Simulation summary

PBE predicts that NaAlSi (P4/nmm, tetragonal) ((110) biaxial strain, ε = -1%) has a cell volume per atom of 20.7 Å³/atom. Experimentally, unstrained NaAlSi (P4/nmm) has a volume of 21.03 Å³/atom (diffraction).
PBEsol predicts that Ni (P6$_{3}$/mmc, hexagonal) has a cell volume per atom of 10.4 Å³/atom. Experiment gives Ni (Fm-3m) a volume of 10.94 Å³/atom (293 K, diffraction).
PBE gives SrAg$_{4}$PbO$_{4}$ (C2, monoclinic) a ΔH$_{f}$ of -0.85 eV/atom.
PBEsol gives Ti$_{3}$Co$_{3}$Ge$_{2}$Si (P$\bar{6}$, hexagonal) (+1.5% biaxial strain parallel to (10$\bar{1}$0), zero out-of-plane strain) (remark: doubtful) an E(ε) − E(0) of 6.657 meV/atom.
PBE gives wurtzite SnC ((0001) biaxial strain, ε = +0.75%) a theoretical E$_{gap}$ of 0.76 eV.
PBEsol gives wurtzite SiGe (P6$_{3}$mc, hexagonal) a cell volume per atom of 21.2 Å³/atom.
PBEsol gives B20 MnSi (P2$_{1}$3, cubic) a cell volume per atom of 11.3 Å³/atom. Experimentally, it has a volume of 11.82 Å³/atom (diffraction).
SevenNet-0 (machine-learned potential) gives Hf$_{3}$ZrO$_{8}$ (P$\bar{4}$m2, tetragonal) ((100) biaxial strain, ε = +1%) an E(ε) − E(0) of 1.518 meV/atom and an average in-plane normal stress (+ tensile, − compressive) of 2.073 GPa.
PBE predicts that cubic HfO2 (Fm-3m) (remark: doubtful: it includes the strain energy of another functional's geometry) has a ΔE vs. anatase of 80.57 meV/atom.
PET-OMat-S (machine-learned potential) predicts that InAlPSb (R3m) (+2.4% biaxial strain in the (0001) plane) has an E(ε) − E(0) of 8.471 meV/atom and an average in-plane normal stress (+ tensile, − compressive) of 2.018 GPa.
HSE06@PBE predicts that MgCd2S3 (P63mc) (-1% biaxial strain in the (10-10) plane) has a theoretical E$_{gap}$ of 2.50 eV.
GW (G0W0 from PBEsol) predicts that AlN ([0001] axis strained uniaxially by +2%) has a theoretical E$_{gap}$ of 5.73 eV. Measurements on unstrained AlN (wurtzite, P63mc) find a band gap of 6.2 eV (298 K).
r2SCAN predicts that Cd2MnO4 (Fmmm) (at 5 GPa) has a theoretical E$_{gap}$ of 0.79 eV.
SevenNet-l3i5 (machine-learned potential) predicts that Li$_{2}$WO$_{4}$ (Fd$\bar{3}$m, cubic) ((001) biaxial strain, ε = -1.2%) has a cell volume per atom of 11.2 Å³/atom. Experiment gives unstrained Li2WO4 (C2/c) a volume of 10.36 Å³/atom (diffraction).
PBE0@PBE predicts that α-quartz SiO$_{2}$ (P3$_{1}$21, trigonal) ([0001] axis strained uniaxially by +1%) has a theoretical E$_{gap}$ of 8.42 eV. In the lab, unstrained SiO2 (quartz, P3121) shows a band gap of 9.0 eV (approximate).
r²SCAN+rVV10 predicts that Sn3PtSe8 (P-3m1) (+0.8% biaxial strain in the (0001) plane) (remark: doubtful: the gap is so narrow that the bands may be crossed or inverted) has a theoretical E$_{gap}$ of 0.14 eV.
PBEsol predicts that Sr$_{2}$SnS$_{4}$ (Ama2, orthorhombic) ([100] axis strained uniaxially by +2%) has a directionally averaged hole effective mass (harmonic mean) of 0.979 m_e, an E(ε) − E(0) of 1.170 meV/atom and an axial stress under uniaxial loading (tensile positive) of 0.742 GPa.
PBE predicts that InGaZnO$_{4}$ (R3m, rhombohedral) ((0001) biaxial strain, ε = +1.6%) (remark: doubtful) has a directionally averaged hole effective mass (harmonic mean) of 0.998 m_e.
PBE predicts that TaTiCSn (Pmm2) (at 10 GPa) has a DOS within ~0.2 eV of E$_{F}$ of 0.526 states/eV per atom and an average electron speed at the Fermi level of 3.705 10⁵ m/s.
PET-OMat-S (machine-learned potential) gives Co3TlN (Pm-3m) a G$_{Hill}$ of 75.70 GPa, a Hill Young's modulus E$_{H}$ of 199.3 GPa, an elastic stiffness coefficient c$_{11}$ of 285.2 GPa, an elastic stiffness coefficient c$_{12}$ of 129.2 GPa, an elastic stiffness coefficient c$_{44}$ of 74.23 GPa and a ν$_{H}$ of 0.317.
PBEsol predicts that ScPb$_{2}$NbO$_{6}$ (Amm2, orthorhombic) ((100) biaxial strain, ε = -1.5%) has a directionally averaged hole effective mass (harmonic mean) of 0.606 m_e.
optB88-vdW gives rhombohedral MoS$_{2}$ a directionally averaged hole effective mass (harmonic mean) of 0.762 m_e. Measurements on MoS2 (2H, P63/mmc) find a hole mass of 0.8 m_e (in the basal plane, 20 K, ARPES).
PET-OMAD-S (machine-learned potential) predicts that a sheet of BiSbTe3 (+0.8% biaxial strain in its plane) (remark: without LO-TO splitting) has a top zone-centre optical mode of 168 cm⁻¹.
PBE gives BaRu$_{2}$P$_{2}$ (I4/mmm, tetragonal) a ρ of 6.646 g/cc, a nearest-neighbor distance averaged over all atoms of 2.551 Å, a cell length a of 4.056 Å, a lattice constant c of 12.19 Å and an avg. NN distance at the Ba site (16 neighbors) of 3.552 Å.
PET-OMat-S (machine-learned potential) gives zinc-blende ZnO ((110) biaxial strain, ε = -1.5%) a lowest ω$_{opt}$(Γ) (< 0 if imaginary) of 369.5 cm⁻¹.
PBE predicts that MnB$_{4}$ (Immm, orthorhombic) (FM state) has a magnetic moment per atom of 0.12 Bohr magnetons per atom.
r2SCAN predicts that Zn$_{2}$SeTe (Pm, monoclinic) (-2.25% biaxial strain parallel to (001), zero out-of-plane strain) has a directionally averaged hole effective mass (harmonic mean) of 0.262 m_e, an E(ε) − E(0) of 12.20 meV/atom and an average in-plane normal stress (+ tensile, − compressive) of -3.455 GPa.
PBEsol predicts that AlBAs$_{2}$ (Cm, monoclinic) ((001) biaxial strain, ε = +0.5%) has a distance from As to its farthest first-shell neighbor of 2.606 Å and an out-of-plane strain ε$_{⊥}$ for the (001) orientation of -0.287 %.
PBE predicts that Y$_{10}$NiIn$_{3}$ (P6$_{3}$/mmc, hexagonal) has a ΔH$_{f}$ of -0.34 eV/atom.
HSE06 predicts that tetragonal PbTiO3 (P4mm) has a theoretical E$_{gap}$ of 2.89 eV.
TPSS predicts that M'-YTaO$_{4}$ (P2/c, monoclinic) (remark: doubtful: it includes the strain energy of another functional's geometry) has a total energy with respect to the P$\bar{4}$m2 structure of -208.0 meV/atom.
LDA predicts that Fe$_{3}$Co$_{3}$S$_{8}$ (R$\bar{3}$m, rhombohedral) ((0001) biaxial strain, ε = +3%) has a DOS within ~0.4 eV of E$_{F}$ of 0.950 states/eV per atom, a spin polarization near the Fermi level of -33.07 % and a highest spin magnetic moment among all atomic sites of 1.453 μB.